Computed values

At the r2SCAN meta-GGA level, substitutional Hg on the Al site in LiAlO2 (lithium aluminate) (space group I41/amd) (1 in 10) shows a substitutional energy of 10.74 eV.

At the HSE12s level, a (11-20)-oriented surface of HfTaGaC (space group P-3m1) (7.9 Å film) shows a DOS within ~0.2 eV of E_F of 0.400 states/eV per atom.

At the PBEsol+DMFT level, MnCo3 (space group P-6m2) shows a largest long-lived d-shell local moment in the paramagnetic state of 0.564 μ_B and a largest instantaneous d-shell magnetic moment of 2.119 μ_B.

According to DFT (PBEsol), a (110)-oriented surface of Na5Cl4Br (space group C2/m) (7.6 Å film) has an E_vac − E_VBM of 6.37 eV.

At the DFT (PBEsol) level, a (010)-oriented surface of Zr8N2O (space group C2/m) (7.6 Å film) shows a work function of 3.05 eV.

At the DFT-LDA level, a (100)-oriented surface of Mo3IrPt2 (space group P2/m) (9.7 Å film) (remark: doubtful: it includes the strain energy of another functional's geometry) shows a specific surface energy of 3.02 J m-2.

According to r2SCAN meta-GGA, HfU3N4 (space group Pm-3m) has a DOS within ~0.4 eV of E_F of 1.014 states/eV per atom, a spin polarization near E_F of 57.26 % and a maximum local spin moment of 0.975 μ_B.

At the r2SCAN meta-GGA level, a (100)-oriented surface of Pd3Bi (space group Pmma) (7.0 Å film) shows a work function of 4.61 eV.

According to r2SCAN meta-GGA, a neutral Pt vacancy (next to 8 Pt, 2 V and 2 Zr) in ZrVPt6 (space group P4/mmm) (32-atom cell, from the pure elements) has an E_form of 2.03 eV.

At the r2SCAN+SOC level, substitutional Hf on the La site (next to 12 Ge) in La2IrGe3 (space group P6/mmm) (1 in 8) shows a substitutional energy of 2.64 eV.

At the vdW-DF-cx level, the (101) surface of Sc3Ir2Ni (space group P4/mmm) (9.0 Å film) shows a specific surface energy of 2.60 J m-2.

According to DFT-LDA, the neutral P vacancy (site 3 of 7) in Ga4Al4NP7 (space group Cm) (32-atom cell) (remark: doubtful) has a calculated width of the largest electronic gap close to E_F of 0.203 eV.

According to HSE06 hybrid DFT, the neutral Se vacancy (site 1 of 4) in NaCr5Se8 (space group C2/m) (28-atom cell, from the pure elements) (remark: doubtful: it includes the strain energy of another functional's geometry) has an E_form of 2.24 eV.

According to WC, substitutional Al on the In site in SrPt4In (space group F-43m) (1 in 4) has a DOS within ~0.4 eV of E_F of 0.473 states/eV per atom.

At the HSE06 hybrid DFT level, Ga2TeSe2 (space group P1) shows an average volume per atom of 27.8 Å³/atom. In the lab, Ga2TeSe2 (I41md) shows a volume of 28.26 Å³/atom (diffraction).

According to SevenNet-l3i5 (machine-learned potential), a (110)-oriented surface of alpha-zirconium monosilicide (5.0 Å film) has a specific surface energy of 1.87 J m-2.

According to r2SCAN meta-GGA, the (001) surface of HfTiS4 (space group P21) (12.2 Å film) has a specific surface energy of 1.02 J m-2.

According to r2SCAN meta-GGA, a (101)-oriented surface of Hf3RuCu2 (space group P4/mmm) (9.1 Å film) has a DOS within ~0.2 eV of E_F of 0.877 states/eV per atom.

At the optB88-vdW level, a (100)-oriented surface of Sc2ZrAl5 (space group I4/mmm) (10.2 Å film) (remark: doubtful: it includes the strain energy of another functional's geometry) shows a specific surface energy of 1.41 J m-2.

At the SG4 level, a (001)-oriented surface of CsHg2GaSe4 (space group I222) (4.6 Å film) shows an E_vac − E_VBM of 5.32 eV.

At the HSE06 hybrid DFT level, HfAuAg (space group P4/mmm) shows a calculated band-gap energy of 0.00 eV.

At the HSE12s level, a (11-20)-oriented slab of BaLa3 (about 11 Å thick) shows a DOS within ~0.2 eV of E_F of 1.434 states/eV per atom.

At the r2SCAN meta-GGA level, Li9MgCo2O3 (space group P-3m1) (remark: doubtful: the run may have ended in a false, metastable or unconverged electronic or spin state) shows a calculated band-gap energy of 0.00 eV.

According to DFT (PBEsol), Ag substituting for Al in NiAl2O4 (space group I41/amd) (1 in 8) has a lattice parameter a of 5.740 Å, a c-axis lattice parameter of 8.210 Å, an avg. dopant–NN distance (6 neighbors) of 2.194 Å and an atomic volume change ΔΩ/Ω_0 of 2.883 %.